[r2SCAN+U] monoclinic Fe3VO6 [C2, No. 5]: net magnetic moment μ = 0.00 μB per atom
[DFT-r2SCAN] hexagonal Ce2NiAs2 [P6_3/mmc, No. 194]: theoretical band gap E_g = 0.00 eV
[r2SCAN fit to orders] K8Ni2Mo3O16 [C2], transition: Curie: mean-field estimate of the Curie point from J_ij fitted to spin-configuration energies = 104 K, Weiss constant from a fit to ordered spin states = 104 K, magnon bandwidth from energy mapping = 127 meV
[DFT-PBE] rhombohedral Gd3CHSe2 [R3m, No. 160]: mass per unit volume = 7.83 g cm⁻³, signed distance to the hull of all other phases (positive above) = 19 meV per atom, cohesive energy per atom = 5.02 eV/atom
[DFT-r2SCAN] monoclinic UCN [C2/m, No. 12]: mass per unit volume = 10.94 g cm⁻³, signed distance to the hull of all other phases (positive above) = 81 meV per atom, cohesive energy per atom = 6.89 eV/atom, D(E_F) = 0.49 per eV per atom
[DFT-r2SCAN] MnRhPdAs [P4/nmm]: mass per unit volume = 9.55 g cm⁻³, signed distance to the hull of all other phases (positive above) = 171 meV per atom, cohesive energy per atom = 4.28 eV/atom, D(E_F) = 0.68 per eV per atom
[HSE06+D3] fluorite-type manganese(II) fluoride: average volume per atom = 11.3 A^3/atom; vs experimental value: MnF2 (P42/mnm): volume 13.11 Å³/atom (diffraction)
[DFT-PBE] hexagonal HfReSi [P-62m, No. 189]: heat of formation = -0.76 eV/atom
[DFT-r2SCAN] tetragonal NaAgBr2 [P4/mmm, No. 123]: average volume per atom = 25.0 A^3/atom
[r2SCAN+rVV10] tetragonal MnNi2P2 [I4/mmm, No. 139]: theoretical band gap E_g = 0.00 eV
[DFT-HSE06] cubic Ba2BiTaO6 [Fm-3m]: theoretical band gap E_g = 3.72 eV; vs experimental value: Ba2BiTaO6 (R-3): band gap 3.2 eV (film, 40 nm, optical absorption)
[r2SCAN+U] triclinic CoCrVO7 [P-1, No. 2]: average volume per atom = 13.6 A^3/atom
[DFT-r2SCAN] rhombohedral NaNbN2 [R-3m, No. 166]: mass per unit volume = 5.02 g cm⁻³, cohesive energy per atom = 5.26 eV/atom
[DFT-r2SCAN] orthorhombic Pb2ZnF6 [Cmce, No. 64]: mass per unit volume = 8.02 g cm⁻³, signed distance to the hull of all other phases (positive above) = -6 meV per atom, cohesive energy per atom = 3.95 eV/atom
[HSE06+D3] orthorhombic FeSc2CrN4 [Fmmm, No. 69]: theoretical direct gap E_g^dir = 1.74 eV, mass per unit volume = 5.31 g cm⁻³
[DFT-PBE] Dy3O4Br [Cmcm]: average volume per atom = 17.6 A^3/atom
[G0W0@r2SCAN, before the exciton] double perovskite K2NaAlH6: theoretical G0W0 band gap without excitonic effects = 5.19 eV
[DFT-r2SCAN] tetragonal Ba2Mn3As2Te2 [P-4m2, No. 115]: net magnetic moment μ = 0.56 μB per atom
[DFT-PBE] Cu2PtAl [F-43m]: average volume per atom = 13.5 A^3/atom
[DFT-PBE] hexagonal CuNbS2 [P6_3mc, No. 186]: heat of formation = -0.84 eV/atom
[DFT-r2SCAN] orthorhombic Y2AlSi2 [Immm, No. 71]: mass per unit volume = 4.26 g cm⁻³, signed distance to the hull of all other phases (positive above) = -14 meV per atom, cohesive energy per atom = 5.01 eV/atom, D(E_F) = 0.46 per eV per atom
[PBEsol+DMFT at 600 K, paramagnetic] orthorhombic Sr2CrO3 [Immm, No. 71], double counting: following, kelvin: 600: DMFT bandgap E_g in the PM phase = 2.1 eV, largest PM-state long-lived site magnetic moment along one axis calculated with DMFT = 3.8 Bohr magnetons, max. local √⟨m_z²⟩ (DMFT) = 3.88 Bohr magnetons
[DFT-r2SCAN] LiPbLuO4 [Cc]: net magnetic moment μ = 0.00 μB per atom
[HSEsol] orthorhombic Ba3GeCl2 [Immm, No. 71], spin-paired calculation: mass per unit volume = 4.36 g cm⁻³
[DFT-r2SCAN] cubic Cs3SbTe4 [I-43m, No. 217]: heat of formation = -0.85 eV/atom
[DFT-r2SCAN] monoclinic Na2CuPd2O4 [Cm, No. 8] (remark: the magnetic order is undecided): net magnetic moment μ = 0.11 μB per atom
[DFT-r2SCAN] CaSnN2 [I-42d]: heat of formation = -0.56 eV/atom
[r2SCAN+U] orthorhombic MgNiTiO4 [Imma, No. 74]: net magnetic moment μ = 0.00 μB per atom
[DFT-r2SCAN] rhombohedral Y6Fe7Al5 [R-3m, No. 166] (remark: the magnetic order is undecided): max. atomic moment = 2.78 Bohr magnetons, magnetization = 0.44 T, abs((N_↑ − N_↓)/(N_↑ + N_↓)) at E_F = 46 %, energetic preference for ferromagnetism over the lowest-lying alternative ordering = 3.5 meV per magnetic atom
[DFT-r2SCAN] monoclinic Lu2C2Te [C2/m, No. 12]: heat of formation = -0.82 eV/atom
[DFT-PBE] monoclinic Cr2TiO6 [C2/c, No. 15]: heat of formation = -2.22 eV/atom
[DD-RSH-CAM with spin-orbit coupling] orthorhombic Sb2SeS2 [Pnma, No. 62]: theoretical band gap E_g = 1.58 eV; vs experimental value: Sb2SeS2 (alloy, Pnma): band gap 1.42 eV (film, optical transmission)